First-principles data

| Crystal | Symmetry | Theory | Bulk modulus [GPa] | lab value |
|---|---|---|---|---|
| EuIG (europium iron garnet) | - | PBE0 | 161 | bulk modulus 155 GPa (garnet, single crystal, 298 K, from single-crystal stiffnesses) |
| Zn2Ca | Imma | PET-OMat, Reuss's bound at 300 K, on a structure that the potential relaxed and DFT didn't | 36 | - |
| barium zinc fluoride | Cmc21 | optB88-vdW, Reuss's bound, as under hydrostatic pressure | 55 | - |
| grossular (Al2Ca3Si3O12) | - | MS2 | 169 | bulk modulus 166.6 GPa (grossular garnet, 300 K, isothermal) |
| rock-salt CsF | Fm-3m | vdW-DF-cx | 23 | bulk modulus 25 GPa (295 K, average of room-temperature measurements in Landolt-Börnstein) |
| chalcopyrite silver gallium selenide | I-42d | r2SCAN+D3 | 60 | bulk modulus 65 GPa (chalcopyrite) |
| NZP-type RbTi2P3O12 | - | PBE+D3, Reuss's bound, as under hydrostatic pressure | 113 | bulk modulus 104 GPa (R-3c, single crystal, high-pressure single-crystal XRD) |
| hcp thallium | - | BLYP, Reuss's bound, as under hydrostatic pressure | 17 | bulk modulus 31 GPa (powder, 295 K, X-ray diffraction in a diamond-anvil cell) |
| α-calcium | - | r2SCAN+D3 | 18 | bulk modulus 17.2 GPa |
| nickel | - | revPBE+D3 | 224 | bulk modulus 190.3 GPa (mean of published measurements) |
| Re2C | P63/mmc | revPBE | 393 | bulk modulus 375 GPa (single crystal, single-crystal XRD under compression) |
| 3R-cuprous chromite | - | LDA, Reuss's bound, as under hydrostatic pressure | 116 | bulk modulus 156 GPa (delafossite, powder, 298 K, 3rd-order Birch-Murnaghan fit, high-pressure XRD) |